According to BLYP, MnFe2Co3 intermetallic in P4/mmm (ε_biax = +1.2% in the (110) plane) has a density of states within about 0.2 eV of the Fermi level of 0.444 states/eV per atom, a spin polarisation near the Fermi level of -10.91 % and a largest spin moment on one atom of 3.197 μB.
At the MS0 level, CuGeP2 in I-42d shows a density of states within about 0.2 eV of the Fermi level of 0.510 states/eV per atom.
According to r²SCAN, InSn intermetallic in P4/mmm (+2% [100] uniaxial strain) has a density of states within about 0.2 eV of the Fermi level of 0.494 states/eV per atom and a mean Fermi velocity of 11.84 10⁵ m/s.
At the r²SCAN level, Na2SnSTe2 in P3m1 (in the Ag2SnSTe2 lattice) shows a density of states within about 0.2 eV of the Fermi level of 0.467 states/eV per atom.
At the rVV10 level, Sc2PN in P4/mmm (under 4.5 GPa) shows a density of states within about 0.2 eV of the Fermi level of 0.076 states/eV per atom.
At the vdW-DF2 level, vanadium gallium carbide (V2GaC) in R3m (in the Ta2GaC lattice) shows a density of states within about 0.2 eV of the Fermi level of 0.907 states/eV per atom and a mean Fermi velocity of 2.036 10⁵ m/s.
At the WC level, ScGa3Al2 intermetallic in P-3m1 shows a density of states within about 0.2 eV of the Fermi level of 0.256 states/eV per atom.
At the PBEsol level, ZrPdIn2 in P4/mmm shows a density of states within about 0.2 eV of the Fermi level of 0.415 states/eV per atom, a mean Fermi velocity of 5.984 10⁵ m/s, a shear modulus (Hill average) of 47.20 GPa, a Young's modulus (Hill average) of 125.0 GPa, an elastic constant C11 of 162.3 GPa and an elastic constant C12 of 89.77 GPa.
According to AM05, stannite Cu2MnSnS4 in I-42m has a density of states within about 0.2 eV of the Fermi level of 0.085 states/eV per atom, a spin polarisation near the Fermi level of 26.62 % and a largest spin moment on one atom of 4.137 μB. In the lab, it shows an ordered moment of 4.28 μB (single crystal, for Mn, 2 K, single-crystal neutron diffraction).
According to r²SCAN, WTiSi in Pmmn (on the lattice of WMoSi) has a density of states within about 0.2 eV of the Fermi level of 0.509 states/eV per atom, a Drude plasma energy (mean over directions) of 3.165 eV and a resistivity times mean free path, ρλ (mean over directions) of 18.56 10⁻¹⁶ Ω m².
According to r²SCAN, Hf4V2CN in P-3m1 has a density of states within about 0.2 eV of the Fermi level of 0.708 states/eV per atom, a spin polarisation near the Fermi level of 12.13 % and a largest spin moment on one atom of 1.820 μB.
According to HSE06, Fe2Pd3Zn in P4/mmm has a density of states within about 0.2 eV of the Fermi level of 0.260 states/eV per atom, a spin polarisation near the Fermi level of -27.91 % and a largest spin moment on one atom of 3.551 μB.
At the LDA+SOC level, Cu3SbS4 in P-43m shows a density of states within about 0.2 eV of the Fermi level of 0.265 states/eV per atom.
At the AM05 level, Au8Sn intermetallic in I4/mmm (remark: doubtful) shows a density of states within about 0.2 eV of the Fermi level of 0.295 states/eV per atom.
According to PBEsol, strontium gallium germanide (Sr2GaGe) in Amm2 (in the Ca2GaGe lattice) has a density of states within about 0.2 eV of the Fermi level of 0.461 states/eV per atom, a mean Fermi velocity of 2.768 10⁵ m/s, a Drude plasma energy (mean over directions) of 2.056 eV and a resistivity times mean free path, ρλ (mean over directions) of 37.75 10⁻¹⁶ Ω m².
At the PBEsol level, titanium osmium silicide (TiOs2Si) in Fm-3m shows a density of states within about 0.2 eV of the Fermi level of 0.048 states/eV per atom.
According to PBEsol, AgCuAl2 intermetallic in Cmme (in the IrCuAl2 lattice) has a density of states within about 0.2 eV of the Fermi level of 0.318 states/eV per atom.
According to r²SCAN, Sc2TiPtN in P4/mmm has a density of states within about 0.2 eV of the Fermi level of 0.769 states/eV per atom.
At the PBEsol level, VMo2SiC4 in P3m1 shows a density of states within about 0.2 eV of the Fermi level of 0.402 states/eV per atom, a shear modulus (Hill average) of 60.41 GPa, a Young's modulus (Hill average) of 165.5 GPa, an elastic constant C13 of 165.3 GPa, an elastic constant C33 of 211.3 GPa and an elastic constant C44 of 74.80 GPa.
According to optB88-vdW, cobalt hafnium silicide (Co2HfSi2) in I4/mmm ((100)-plane biaxial strain: +1.5%, cell clamped out of plane) has a density of states within about 0.2 eV of the Fermi level of 0.554 states/eV per atom, an energy relative to the unstrained cell of 7.933 meV/atom and a mean in-plane stress, positive in tension of 6.149 GPa.
According to r2SCAN+rVV10, TaRuPtCu intermetallic in Pmmm has a density of states within about 0.2 eV of the Fermi level of 0.181 states/eV per atom and a mean Fermi velocity of 5.221 10⁵ m/s.
At the r2SCAN+D3(BJ)-ATM+SOC level, calcium rhodium nitride (CaRhN) in P4/mmm shows a density of states within about 0.2 eV of the Fermi level of 0.411 states/eV per atom, a mean Fermi velocity of 6.852 10⁵ m/s, a Drude plasma energy (mean over directions) of 5.857 eV, a Drude plasma energy (in the basal plane) of 2.436 eV, a Drude plasma energy (along c) of 9.542 eV and a resistivity times mean free path, ρλ (mean over directions) of 10.88 10⁻¹⁶ Ω m².
At the HSE06 level, Ti3NbPd2 intermetallic in P4/mmm shows a density of states within about 0.2 eV of the Fermi level of 0.845 states/eV per atom.
At the r²SCAN level, iridium nickel silicide (Ir4NiSi2) in R-3m (ε_biax = +3% in the (0001) plane) shows a density of states within about 0.2 eV of the Fermi level of 0.599 states/eV per atom, an energy relative to the unstrained cell of 35.88 meV/atom and a mean in-plane stress, positive in tension of 13.52 GPa.
At the LDA level, ZrCu2Ga intermetallic in Fm-3m (-2.25% [111] uniaxial strain) shows a density of states within about 0.2 eV of the Fermi level of 0.290 states/eV per atom, a mean Fermi velocity of 7.527 10⁵ m/s, an energy relative to the unstrained cell of 4.678 meV/atom and a uniaxial stress, positive in tension of -4.867 GPa.
According to SCAN+rVV10, Ga4P3As in R-3m (on the lattice of In4P3As) has a density of states within about 0.2 eV of the Fermi level of 0.464 states/eV per atom.
At the MS1 level, GaB3As3P in P3m1 shows a density of states within about 0.2 eV of the Fermi level of 0.091 states/eV per atom.
According to HSE06, Ir2Cu intermetallic in I4/mmm has a density of states within about 0.2 eV of the Fermi level of 0.553 states/eV per atom and a mean Fermi velocity of 5.110 10⁵ m/s.
At the r2SCAN-L level, NbWSiC3 in P3m1 (ε_biax = +1.6% in the (10-10) plane) shows a density of states within about 0.2 eV of the Fermi level of 0.449 states/eV per atom, an energy relative to the unstrained cell of 8.248 meV/atom and a mean in-plane stress, positive in tension of 6.780 GPa.
At the LAK level, CdPdNiIn intermetallic in F-43m (in the MgPdNiIn lattice) shows a density of states within about 0.2 eV of the Fermi level of 0.454 states/eV per atom, a mean Fermi velocity of 8.024 10⁵ m/s and a largest spin moment on one atom of 0.000 μB.
At the LDA level, CoAl4 intermetallic in R-3m shows a density of states within about 0.2 eV of the Fermi level of 0.521 states/eV per atom, a spin polarisation near the Fermi level of -9.89 % and a largest spin moment on one atom of 0.401 μB.
At the LDA level, LaTiSiGe2 in I-4m2 shows a density of states within about 0.2 eV of the Fermi level of 0.744 states/eV per atom.